First-principles data

With r2SCAN+SOC, we obtain for a neutral La-on-Rh antisite (La$_{\mathrm{Rh}}$) (site 2 of 2) in LaP$_{2}$Rh$_{2}$ in No. 154 (calculated in a cell of 30 atoms) a D(E) averaged from about 0.4 eV below to about 0.4 eV above E$_{F}$ of 0.490 states/eV per atom.

With HSE06, we obtain for a Nb substitutional on Ti (Nb$_{\mathrm{Ti}}$) in L12 Rh$_{3}$Ti (1 of 8 replaced) a D(E) averaged from about 0.4 eV below to about 0.4 eV above E$_{F}$ of 0.533 states/eV per atom.

With GGA-PBEsol, we obtain for Mn2FeMoO6 in R3 (remark: doubtful) a D(E) averaged from about 0.4 eV below to about 0.4 eV above E$_{F}$ of 0.620 states/eV per atom, a spin polarisation in the vicinity of the Fermi level of -40.38 % and a maximum spin magnetic moment on a single atom of 3.436 μ_B. As measured, Mn2FeMoO6 (R3) has an ordered moment of 3.8 μB (for Mn, 10 K, powder neutron diffraction).

Calculations on an Y substitutional on La (Y$_{\mathrm{La}}$) in Ag$_{3}$LaPt$_{2}$ in No. 191 (1 of 6 replaced) with GGA-PBEsol yield a D(E) averaged from about 0.4 eV below to about 0.4 eV above E$_{F}$ of 0.342 states/eV per atom.

With LDA, we obtain for Ti4SiC2S in P-6m2 a D(E) averaged from about 0.4 eV below to about 0.4 eV above E$_{F}$ of 0.369 states/eV per atom.

Calculations on MoCr2 in P63/mmc with HSE06 yield a D(E) averaged from about 0.4 eV below to about 0.4 eV above E$_{F}$ of 0.817 states/eV per atom.

Calculations on La6Au3CdCu11Sn9 in C222 with r2SCAN+SOC yield a D(E) averaged from about 0.4 eV below to about 0.4 eV above E$_{F}$ of 0.412 states/eV per atom.

Calculations on a neutral vacant Ca site (Va$_{\mathrm{Ca}}$) in CaHfP$_{4}$Y$_{2}$ in No. 10 (calculated in a cell of 32 atoms) with r²SCAN yield a D(E) averaged from about 0.4 eV below to about 0.4 eV above E$_{F}$ of 0.272 states/eV per atom.

Calculations on a neutral Rh-on-Al antisite (Rh$_{\mathrm{Al}}$) (next to 8 Rh) in Al$_{4}$PtRh$_{3}$ in No. 123 (calculated in a cell of 32 atoms) with r²SCAN yield a D(E) averaged from about 0.4 eV below to about 0.4 eV above E$_{F}$ of 0.409 states/eV per atom.

With HSE06, we obtain for a neutral Sc-on-Ag antisite (Sc$_{\mathrm{Ag}}$) (next to 5 Ag, 3 Sc and 2 Y) in Ag$_{4}$ScY in No. 65 (calculated in a cell of 36 atoms) a D(E) averaged from about 0.4 eV below to about 0.4 eV above E$_{F}$ of 0.369 states/eV per atom.

With LDA, we obtain for CS$_{3}$Sc$_{4}$ in No. 65 a D(E) averaged from about 0.4 eV below to about 0.4 eV above E$_{F}$ of 0.309 states/eV per atom.

With HSE06, we obtain for a neutral vacant Zn site (Va$_{\mathrm{Zn}}$) (next to 4 Au, 4 Ca and 3 Zn) in Au$_{4}$Ca$_{3}$Zn$_{7}$ in No. 2 (calculated in a cell of 28 atoms) a D(E) averaged from about 0.4 eV below to about 0.4 eV above E$_{F}$ of 0.346 states/eV per atom.

With rev-vdW-DF2, we obtain for Al substituting for Cr in β-Cr2N in P-31m (1 in 18) a D(E) averaged from about 0.4 eV below to about 0.4 eV above E$_{F}$ of 1.031 states/eV per atom.

With AM05, we obtain for RuIr3O8 in R-3 a D(E) averaged from about 0.4 eV below to about 0.4 eV above E$_{F}$ of 0.609 states/eV per atom.

Calculations on a neutral vacant Fe site (Va$_{\mathrm{Fe}}$) (site 1 of 3) in CoFe$_{5}$ in No. 123 (calculated in a cell of 24 atoms) with SCAN+rVV10 yield a D(E) averaged from about 0.4 eV below to about 0.4 eV above E$_{F}$ of 0.567 states/eV per atom, a spin polarisation in the vicinity of the Fermi level of -38.24 %, a net spin magnetisation per cell of 57.3 μ_B and a maximum spin magnetic moment on a single atom of 2.808 μ_B.

Calculations on O substituting for N in Hf3ZrCN3 in Pm-3m (1 in 12) with GGA-PBEsol yield a D(E) averaged from about 0.4 eV below to about 0.4 eV above E$_{F}$ of 0.274 states/eV per atom.

With r²SCAN, we obtain for a neutral Rh-on-Zr antisite (Rh$_{\mathrm{Zr}}$) in Al$_{5}$RhZr in No. 123 (calculated in a cell of 28 atoms) a D(E) averaged from about 0.4 eV below to about 0.4 eV above E$_{F}$ of 0.284 states/eV per atom.

With r²SCAN, we obtain for a neutral Al-on-Co antisite (Al$_{\mathrm{Co}}$) in Al$_{11}$Co in No. 164 (calculated in a cell of 48 atoms) a D(E) averaged from about 0.4 eV below to about 0.4 eV above E$_{F}$ of 0.394 states/eV per atom, a spin polarisation in the vicinity of the Fermi level of -2.16 % and a maximum spin magnetic moment on a single atom of 0.643 μ_B.

With TM, we obtain for a neutral vacant Ba site (Va$_{\mathrm{Ba}}$) (site 3 of 3) in Ba$_{3}$LaS$_{4}$ in No. 13 (calculated in a cell of 32 atoms) a D(E) averaged from about 0.4 eV below to about 0.4 eV above E$_{F}$ of 0.239 states/eV per atom.

Calculations on As substituting for Cu in L12 PdCu3 in Pm-3m (3.7% As) with LDA yield a D(E) averaged from about 0.4 eV below to about 0.4 eV above E$_{F}$ of 0.313 states/eV per atom.

Calculations on a neutral Cu vacancy (6-fold site) in Y3Cu9Al2 in C2/m (28-atom cell) with GGA-PBEsol yield a D(E) averaged from about 0.4 eV below to about 0.4 eV above E$_{F}$ of 0.528 states/eV per atom.

With LDA, we obtain for a neutral vacant vanadium site (Va$_{\mathrm{V}}$) (site 4 of 5) in MoV$_{11}$ in No. 71 (calculated in a cell of 24 atoms) a D(E) averaged from about 0.4 eV below to about 0.4 eV above E$_{F}$ of 1.497 states/eV per atom.

With AM05, we obtain for Ir$_{3}$Nb in No. 194 a D(E) averaged from about 0.4 eV below to about 0.4 eV above E$_{F}$ of 0.415 states/eV per atom.

Calculations on CuAu2Te4 in C2/m with HSE06 yield a D(E) averaged from about 0.4 eV below to about 0.4 eV above E$_{F}$ of 0.427 states/eV per atom.

Calculations on Mn substituting for Mo in Ta5Mo in P-3m1 (1 in 6) with HISS yield a D(E) averaged from about 0.4 eV below to about 0.4 eV above E$_{F}$ of 0.807 states/eV per atom.

Calculations on Ag$_{2}$Cu$_{3}$In in No. 156 with vdW-DF2 yield a D(E) averaged from about 0.4 eV below to about 0.4 eV above E$_{F}$ of 0.307 states/eV per atom.

Calculations on a neutral Si-on-C antisite (Si$_{\mathrm{C}}$) (site 1 of 2) in CSi$_{6}$ in No. 160 (calculated in a cell of 42 atoms) with r²SCAN yield a D(E) averaged from about 0.4 eV below to about 0.4 eV above E$_{F}$ of 0.057 states/eV per atom.

Calculations on a neutral interstitial C atom (C$_{\mathrm{i}}$) in BaInPt$_{2}$Sn in No. 2 (calculated in a cell of 30 atoms) with rMS-RPBEl yield a D(E) averaged from about 0.4 eV below to about 0.4 eV above E$_{F}$ of 0.521 states/eV per atom.

With r2SCAN-L, we obtain for Hf$_{2}$Ni$_{12}$P$_{7}$ in No. 174 a D(E) averaged from about 0.4 eV below to about 0.4 eV above E$_{F}$ of 0.480 states/eV per atom.

With r²SCAN, we obtain for a Co substitutional on Rh (Co$_{\mathrm{Rh}}$) in Ir$_{7}$La$_{3}$Rh$_{2}$ in No. 12 (1 of 6 replaced) a D(E) averaged from about 0.4 eV below to about 0.4 eV above E$_{F}$ of 0.803 states/eV per atom, a spin polarisation in the vicinity of the Fermi level of -3.41 %, a net spin magnetisation per cell of 2.27 μ_B and a maximum spin magnetic moment on a single atom of 1.969 μ_B.

With mBEEF, we obtain for an Au substitutional on Ag (Au$_{\mathrm{Ag}}$) in Ag$_{4}$Al in No. 12 (1 of 24 replaced) a D(E) averaged from about 0.4 eV below to about 0.4 eV above E$_{F}$ of 0.268 states/eV per atom.

Calculations on Nb substituting for Ti in TiMoSi in P31m (1 in 9) with TM yield a D(E) averaged from about 0.4 eV below to about 0.4 eV above E$_{F}$ of 0.809 states/eV per atom.